SCAN+rVV10 gives V5NbC3 [P31m, #157] a formation energy per atom of -0.55 eV per atom.
DFT (r2SCAN) gives ZnCoTiSc [P4mm, #99] a mass per unit volume of 5.739 g/cc, an average distance from each atom to its closest neighbor of 2.658 angstrom, an a of 3.121 angstrom, a length of lattice vector c of 6.452 angstrom and an average nearest-neighbor distance at the 13-coordinate Ti site of 2.814 angstrom.
SCC-DFTB+LJ (tight binding) predicts that C18H12N2S2 [P-1, #2] has a calculated minimum direct band gap of 0.964 eV.
DFT (r2SCAN) gives GeSi7 [Cm] (+1.6% biaxial strain in the (010) plane) a distance from Ge to its farthest first-shell neighbor of 2.430 angstrom and a lattice strain Δd/d0 of the (010) planes of -0.679 %.
PBE0-1/3 predicts that La2LuYO6 [P-3m1, #164] has a lowest photon energy hν with α ≥ 10 μm⁻¹ of 7.069 eV, a spectral reflectance at 589 nm of 9.322 %, an optical constant n at 589 nm of 1.879, a 589 nm extinction coefficient of 0.000, an optical constant n at 193 nm of 2.233 and a 193 nm extinction coefficient of 0.117.
revTPSS gives Sn4CSi3 [Amm2] a density of electronic states g(E) within roughly 0.2 eV on either side of the Fermi level of 0.105 states/eV per atom.
r²SCAN+D3(BJ) gives CH3F2NOS [P-1, #2] (P = 2 GPa) a distance from O to its farthest first-shell neighbor of 1.414 angstrom and a volume change of -11.81 %.
hybrid DFT (HSE06) gives Co2B [I4/mcm] (-1% uniaxial strain along [110]) (remark: doubtful: the cell isn't fully relaxed) a calculated bandgap energy of 0.00 eV. In experiments on unstrained Co2B (I4/mcm), the band gap is 0 eV (a metal, no gap).
hybrid DFT (HSE06) predicts that Cd5STe4 [Imm2] has a calculated minimum direct band gap of 1.440 eV.
evGW@r²SCAN predicts that C10H12N2 [Cc, #9] has a calculated minimum direct band gap of 5.790 eV.
DFT (LDA) predicts that Al5GaInP7 [R3m, #160] (-1% isotropic strain within the (0001) plane) has a calculated bandgap energy of 0.93 eV.
PET-OMat-S (machine-learned potential) gives Y3Ru2Sn [P4/mmm] a formation energy per atom of -0.46 eV per atom.
DFT (r2SCAN) gives Co2MoTi3Si2Ge [Amm2, #38] a mass per unit volume of 6.512 g/cc and an average distance from each atom to its closest neighbor of 2.433 angstrom.
DFT-PBEsol predicts that Zn4N [Pm-3m, #221] has a cell volume per atom of 13.8 Å³/atom.
LAK gives Sn2NiPd [P4mm, #99] (+1.5% isotropic strain within the (001) plane) a calculated bandgap energy of 0.00 eV.
DFT (r2SCAN) gives GaCu2Ca [R-3m, #166] a mass per unit volume of 5.198 g/cc, an average distance from each atom to its closest neighbor of 2.552 angstrom, an a of 4.198 angstrom, a length of lattice vector c of 14.88 angstrom and an average nearest-neighbor distance at the 6-coordinate Ga site of 2.452 angstrom.
PET-OMAD-S+D3(BJ) (machine-learned potential) predicts that La2GeBr2 [R-3m, #166] has a formation energy per atom of -1.52 eV per atom.
SevenNet-l3i5 (machine-learned potential) predicts that Cr2Ta3 [I4/mmm, #139] has a compression modulus of 201 GPa.
DFT-PBEsol predicts that CoCeSi [P4/nmm, #129] (+1.5% uniaxial strain parallel to [001]) has a cell volume per atom of 17.5 Å³/atom.
DFT-PBEsol predicts that Ni6Pt2Fe6PdCo [Cm, #8] has a mass per unit volume of 11.03 g/cc, an average distance from each atom to its closest neighbor of 2.481 angstrom, an a of 10.22 angstrom, a unit-cell parameter b of 5.096 angstrom, a length of lattice vector c of 8.800 angstrom and an interaxial angle β in the conventional cell of 125.2 deg.
HSE03 predicts that Nd2Ru2Al2C [C2/m] has a calculated bandgap energy of 0.00 eV.
DFT (r2SCAN) gives Cd2Cu2Ba2Te5 [C2/m, #12] a polycrystalline transverse sound velocity of 1.641 km/s and a θD from elastic constants of 172.0 K.
DFT (r2SCAN) gives Mn4GaPb3 [R3] a formation energy per atom of 0.19 eV per atom.
DFT (r2SCAN) predicts that Pd6YSb [P4/mmm, #123] has a formation energy per atom of -0.62 eV per atom.
HSE06+D3(BJ) gives C10H4Br2N4S4 [P2_1/c, #14] (P = 3 GPa) a calculated bandgap energy of 1.89 eV.
SCAN predicts that calcium monosulfide [P6_3/mmc, #194] has a calculated minimum direct band gap of 3.489 eV. Measurements on CaS (Fm-3m) find a smallest direct gap of 5.3 eV.
DFT-PBEsol predicts that Au2Cr [Pnma, #62] (P = 12 GPa) has a net magnetization of 0.00 Bohr magnetons per atom.
DFT-PBEsol gives HgFeO [C2/m, #12] (magnetic moments reversed on every other (010) plane) (remark: doubtful: the cells may differ in a second way, such as a distortion that only some of them made, so their differences needn't come from the stated change) a cell volume per atom of 15.7 Å³/atom.
MACE-MPA-0 (machine-learned potential) gives CdLi4N2 [C2/m, #12] a formation energy per atom of -0.28 eV per atom.
HSE06+D3 predicts that dimorphite (tetraarsenic trisulfide) [Pnma, #62] (P = 1 GPa) has a cell volume per atom of 25.6 Å³/atom. As measured, As4S3 (Pnma) at ambient pressure has a volume of 26.08 Å³/atom (diffraction).
HSE06+BSE predicts that sodium hydroselenide [P2_1/m, #11] has a refractive index at 589 nm including excitonic effects of 2.291.
DFT-PBEsol gives Ti5MoSi2 [P-4m2] a formation energy per atom of -0.51 eV per atom.